compound & symmetry & system & method & remark & result & expt. \\
\hline
Nb$_6$AlGa & Pm$\bar{3}$, cubic & neutral Al-on-Ga antisite (Al$_{Ga}$), supercell of 32 atoms & PBEsol & - & DOS near E$_F$ (about ±0.4 eV) 1.238 states/eV per atom & - \\
SrCaTi2O6 & I-42m & neutral O vacancy (site 2 of 2), 40-atom cell & TPSS & doubtful: the moment doesn't fit the electron count, so bands are partly filled on this k-mesh & calculated largest eigenvalue gap in the neighborhood of the Fermi level 2.312 eV; calculated energy gap between occupied and unoccupied states 0.000 eV & - \\
InGaP2 & Pmn21 & (100) surface, 8.0 Å film & rSCAN & - & ionisation energy 5.6 eV & - \\
Ge$_3$Si$_3$SeN$_7$ & R3, rhombohedral & pair in the far arrangement & PBE & doubtful: it includes the strain energy of another functional's geometry & pair binding energy (negative = bound) 0.044 eV & - \\
Cd6SSe5 & R3 & neutral S-on-Se antisite (site 2 of 3), 24-atom cell, from the pure elements & SevenNet-l3i5+D3(BJ) (machine-learned potential) & - & energy of formation -0.2 eV & - \\
BiSb3Se3Te3 & Pm & sheet, 1 layer & HSE06@PBE & - & calculated energy gap 1.1 eV & - \\
InGaSeTe & P3m1, trigonal & As dopant on a Se site (As$_{Se}$) (next to 3 In), 1 of 8 replaced & MACE-MPA-0+D3(BJ) (machine-learned potential) & - & ΔE$_{sub}$ 1.3 eV & - \\
Ba2OS & R-3m & (11-20) surface, 6.2 Å film & HSEsol & - & ionisation energy 4.2 eV & - \\
c-Si & - & - & r2SCAN & - & v$_L$ (polycrystal) 9.053 km s⁻¹; S-wave velocity of the polycrystalline material 5.471 km s⁻¹; Debye temperature from elastic constants 662.0 K & longitudinal speed of sound 9 km/s (anisotropic), transverse speed of sound 5.3 km/s (cubic), Debye temperature 625 K (diamond, mean value) \\
NbRu$_2$Al & P4/mmm, tetragonal & - & AM05 & - & DOS near E$_F$ (about ±0.2 eV) 0.304 states/eV per atom; Fermi-surface average of v$_F$ 4.312 10⁵ m/s & - \\
Na & Pm$\bar{3}$n, cubic & - & PBE & doubtful & average volume per atom 37 Å3/atom & Na (Im-3m): volume 37.98 Å³/atom (78 K, diffraction) \\
NiAs-type TiS & - & neutral S-site vacancy (V$_{S}$), S-rich limit, 36-atom supercell & PBEsol & - & energy of formation 4.3 eV & - \\
Ca$_2$OsH$_6$(111) surface & Fm$\bar{3}$m, cubic & t$_{film}$ = 8.3 Å & PBEsol & - & z$_{max}$ − z$_{min}$ of the slab's atomic positions 6.176 Å; minimum distance between any two atoms 1.718 Å & - \\
Hf$_3$ZrSe$_8$ & C2/m, monoclinic & - & r2SCAN+D3(BJ) & - & lattice parameter a 12.38 Å; b-axis length 7.511 Å; c-axis lattice parameter 6.500 Å; density ρ 6.912 g/cm3; ⟨d$_{NN}$⟩ 2.664 Å; cell angle beta (conventional cell) 90.01 degrees & - \\
fcc Ba(111) surface & - & t$_{film}$ = 3.6 Å & r2SCAN & doubtful & E$_{vac}$ − E$_F$ 2.1 eV & Ba (phase not stated): work function 2.52 eV (approximate, surface-state dependent, photoelectric effect) \\
MgZnSn$_2$O$_6$ & R3, rhombohedral & Bi dopant on a Sn site (Bi$_{Sn}$) (site 2 of 2), 1 of 8 replaced & PBE+D3(BJ) & - & net spin magnetization integrated over the cell 0.926 μ_B; largest on-site spin moment 0.138 μ_B & - \\